Computed values

With r2SCAN+D3(BJ), we obtain for triclinic C<sub>2</sub>H<sub>6</sub>N<sub>10</sub>O<sub>2</sub> (P-1, #2) (+1% equibiaxial strain in (001)) an atomic volume of 8.8 Å³ per atom. Measurements on unstrained C2H6N10O2 (P-1) find a volume of 8.77 Å³/atom (298 K, diffraction).
Calculations on trigonal In<sub>2</sub>NiSn (P3m1, #156) with DFT (PBEsol) yield an atomic volume of 21.5 Å³ per atom.
Calculations on B1 CdSe (-1.5% [001] uniaxial strain) with MACE-MPA-0 (machine-learned potential) yield an atomic volume of 23.5 Å³ per atom. Experiment gives unstrained CdSe (P63mc) a volume of 28.05 Å³/atom (diffraction).
With GFN1-xTB (tight binding), we obtain for Ag2ClI (P3m1) (+1% uniaxial strain along [11-20]) an atomic volume of 32.0 Å³ per atom.
Calculations on cubic ZnSe<sub>2</sub> (Fm-3m, #225) with rSCAN yield an atomic volume of 21.3 Å³ per atom.
Calculations on monoclinic CoAl<sub>7</sub>MoRu<sub>2</sub> (Cm, #8) with r2SCAN+rVV10 yield an atomic volume of 13.9 Å³ per atom.
With SevenNet-l3i5 (machine-learned potential), we obtain for orthorhombic Sn<sub>2</sub>PbCaO<sub>6</sub> (Pmm2, #25) an atomic volume of 14.0 Å³ per atom.
With PET-OMat-S (machine-learned potential), we obtain for trigonal Sr<sub>3</sub>N<sub>2</sub> (P-3m1, #164) an atomic volume of 25.9 Å³ per atom.
With DFT (r2SCAN), we obtain for tetragonal CuAg<sub>4</sub>Ba<sub>2</sub>Ge<sub>3</sub> (P-4m2, #115) (+1.5% equibiaxial strain in (001)) an atomic volume of 23.0 Å³ per atom.
Calculations on CGe2Si5 (Pmm2) with GFN1-xTB (tight binding) yield an atomic volume of 19.2 Å³ per atom.
With DFT (PBEsol), we obtain for tetragonal GaNiSc<sub>2</sub> (P4/mmm, #123) an atomic volume of 16.7 Å³ per atom.
Calculations on hexagonal SnZnY (P6<sub>3</sub>/mmc, #194) (-0.5% equibiaxial strain in (0001)) with r2SCAN+D3(BJ) yield an atomic volume of 22.0 Å³ per atom.
With DFT (LDA), we obtain for tetragonal PdCsC<sub>2</sub>N<sub>2</sub>Br (I4/mmm, #139) (at a pressure of 4 GPa) an atomic volume of 20.7 Å³ per atom.
With DFT (r2SCAN), we obtain for orthorhombic GaAlNb<sub>6</sub>C<sub>2</sub> (Amm2, #38) (+1% equibiaxial strain in (010)) an atomic volume of 15.1 Å³ per atom.
Calculations on NbRuAl (Amm2) with DFT (r2SCAN) yield an atomic volume of 15.5 Å³ per atom.
With PET-OMAD-S (machine-learned potential), we obtain for In2B2N3As (R3m) an atomic volume of 12.7 Å³ per atom.
Calculations on tetragonal TiMgLi<sub>2</sub>S<sub>4</sub> (I-4, #82) with DFT (r2SCAN) yield an atomic volume of 21.4 Å³ per atom.
Calculations on cubic Y<sub>2</sub>Ca<sub>6</sub>O (Fm-3m, #225) with PET-OMat-S (machine-learned potential) yield an atomic volume of 33.2 Å³ per atom.
Calculations on tetragonal ZnHg<sub>2</sub>CdTe<sub>4</sub> (I-4, #82) with hybrid DFT (HSE06) yield an atomic volume of 33.5 Å³ per atom.
Calculations on orthorhombic Ni<sub>2</sub>Pd<sub>6</sub>Fe (Fmmm, #69) (-1.2% equibiaxial strain in (001)) with EAM (force field) yield an atomic volume of 13.6 Å³ per atom.
With PBEsol+D3(BJ), we obtain for rhombohedral AlAuSe<sub>2</sub> (R3m, #160) an atomic volume of 23.9 Å³ per atom.
With r2SCAN+rVV10, we obtain for AlB2-type TiB2 (P6/mmm) an atomic volume of 8.5 Å³ per atom. In experiments on TiB2 (P6/mmm), the volume is 8.59 Å³/atom (diffraction).
With DFT (PBEsol), we obtain for monoclinic HfCu<sub>2</sub>Rb<sub>2</sub>Te<sub>4</sub> (C2/m, #12) an atomic volume of 28.6 Å³ per atom.
Calculations on tetragonal InN (P4<sub>2</sub>/mnm, #136) with DFT (PBEsol) yield an atomic volume of 16.2 Å³ per atom. Experiment gives InN (P63mc) a volume of 15.39 Å³/atom (diffraction).
Calculations on trigonal Sn<sub>2</sub>Ta<sub>2</sub>S<sub>7</sub>Se (P3m1, #156) (at a pressure of 1 GPa) with rVV10 yield an atomic volume of 21.6 Å³ per atom.
Calculations on TiTa5Ge3 (R3) (+0.8% biaxial strain in the (0001) plane) with PET-OMat-S (machine-learned potential) yield an atomic volume of 18.3 Å³ per atom.
Calculations on Ga4NAs3 (Cm) (at 10 GPa) with DFT (r2SCAN) yield an atomic volume of 17.8 Å³ per atom.
With rVV10, we obtain for monoclinic HfSnSSe<sub>3</sub> (Pm, #6) an atomic volume of 26.2 Å³ per atom.
With DFT (PBEsol), we obtain for hexagonal FeTiGe (P6<sub>3</sub>/mmc, #194) an atomic volume of 13.0 Å³ per atom.
With DFT (PBEsol), we obtain for orthorhombic Pd<sub>3</sub>Ba<sub>2</sub>O<sub>5</sub> (Cmmm, #65) (at a pressure of 5 GPa) an atomic volume of 14.8 Å³ per atom.
Calculations on trigonal Ni<sub>3</sub>Fe<sub>2</sub>Ge (P-3m1, #164) with SevenNet-l3i5 (machine-learned potential) yield an atomic volume of 11.7 Å³ per atom.
With MS-PBEl, we obtain for MgB4 (Pnma) an atomic volume of 9.0 Å³ per atom. Experiment gives it a volume of 9.04 Å³/atom (diffraction).